{"formula": "TaSbNbAsO10", "sg": "Amm2", "xc": "PBE0", "computed energy gap [eV]": 4.85}
{"formula": "rock-salt NbC", "case": "neutral C vacancy, 54-site supercell, μ_Nb at the Nb-rich limit", "xc": "r²SCAN", "formation energy E_f [eV]": -1.19}
{"formula": "α-PbO2-type GeO2", "case": "(100) slab, t_film = 8.7 Å", "xc": "HSE06@PBE", "electron affinity [eV]": 6.34}
{"formula": "MnS2 (manganese sulfide)", "sg": "No. 2", "case": "2D sheet, 2L", "xc": "PBE+D3(BJ)", "cleavage energy [J/m^2]": 0.46}
{"formula": "Ca2SnGe (calcium tin germanide)", "sg": "No. 38", "case": "(010) slab, t_film = 7.0 Å", "xc": "r²SCAN", "surface energy per unit area [J/m^2]": 0.95}
{"formula": "hexagonal BiNa3", "sg": "No. 194", "case": "(0001) slab, t_film = 19.3 Å", "xc": "GGA-PBEsol", "E_vac − EF [eV]": 2.85}
{"formula": "TaNbO5 (tantalum niobium oxide)", "sg": "No. 6", "case": "neutral Nb-on-Ta antisite, cell size N_atoms = 28", "xc": "GGA-PBE", "average outward displacement of the defect's nearest neighbors [Å]": 0.001, "largest atomic shift in the host crystal [Å]": 0.038}
{"formula": "WHf2VO8 (tungsten hafnium vanadium oxide)", "sg": "No. 21", "xc": "GGA-PBEsol", "magnetic moment [μB/atom]": 0.24}
{"formula": "LiCl", "case": "(110) film, about 7 Å thick", "xc": "HSE06@PBE", "electron affinity [eV]": 1.39}
{"formula": "Co3NiSi8 (cobalt nickel silicide)", "sg": "No. 65", "case": "neutral Co vacancy (site 1 of 2), 24-site supercell, all Δμ = 0 relative to the elemental phases", "xc": "GGA-PBE", "formation energy E_f [eV]": 2.80}
{"formula": "zinc-blende HgSe", "sg": "No. 216", "case": "(110) slab, t_film = 4.3 Å", "xc": "r2SCAN+rVV10", "electron affinity [eV]": 4.20}
{"formula": "HfZrO4 (hafnium zirconium oxide)", "sg": "No. 11", "case": "(010) slab, t_film = 7.2 Å", "xc": "GGA-PBE", "computed energy gap [eV]": 3.63}
{"formula": "Ga3Te2Se", "sg": "C2/m", "case": "sheet, 1 layer", "xc": "LDA", "computed minimum direct band gap [eV]": 1.465, "measured": "Ga3Te2Se (alloy, C2/m): band gap = 1.78 eV (nanostructure, room-temperature photoluminescence)"}
{"formula": "Ge5SiP6", "sg": "No. 8", "xc": "LDA", "computed energy gap [eV]": 0.24}
{"formula": "intermetallic Al2Ti", "sg": "No. 225", "xc": "MACE-MPA-0 (machine-learned potential)", "formation enthalpy [eV/atom]": 0.23}
{"formula": "Au", "case": "(001) slab, t_film = 10.3 Å", "xc": "revPBE+D3(BJ)", "surface energy per unit area [J/m^2]": 1.96, "measured": "Au (Fm-3m): mean surface energy = 1.41 J/m² (near melting point)"}
{"formula": "Sc2InAl3Mg3O12", "sg": "Cm", "xc": "GGA-PBEsol", "formation enthalpy [eV/atom]": -2.96}
{"formula": "SrBaF2Cl2", "sg": "No. 74", "xc": "r2SCAN+rVV10", "remark": "doubtful: it includes the strain energy of another functional's geometry", "energy of mixing ΔE_mix (reference states: BaFCl and SrFCl, both in space group P4/nmm) [meV per atom]": 14.40}
{"formula": "NbScS2Se2", "sg": "No. 12", "case": "2D sheet, 2L", "xc": "LDA", "N(E) within ~0.2 eV of EF [states/eV per atom]": 0.189}
{"formula": "ScPb2NbO6 (scandium lead niobium oxide)", "sg": "No. 38", "xc": "BLYP", "remark": "doubtful: it includes the strain energy of another functional's geometry", "formation enthalpy [eV/atom]": -2.40}
{"formula": "YbMg2Sb2 (ytterbium magnesium antimonide)", "sg": "No. 164", "xc": "GGA-PBEsol", "volume [Å3/atom]": 27.4, "measured": "volume = 28.24 Å³/atom (diffraction)"}
{"formula": "Zn3S2Se", "sg": "No. 156", "case": "(11-20) slab, t_film = 5.8 Å", "xc": "GGA-PBEsol", "avg. NN distance rNN [Å]": 2.290, "height difference between the highest and lowest nuclei in the film [Å]": 4.355, "shortest interatomic distance [Å]": 2.248}
{"formula": "InTlS2-II", "sg": "No. 166", "case": "(11-20) slab, t_film = 5.8 Å", "xc": "LDA", "ionization potential (IP) [eV]": 4.98}
{"formula": "LiBO2", "sg": "P21/c", "xc": "r²SCAN", "computed largest energy gap near the Fermi level [eV]": 6.335, "computed HOMO-LUMO energy gap ΔEHL [eV]": 6.335, "measured": "optical gap = 7.56 eV (vacuum-UV transmission cutoff)"}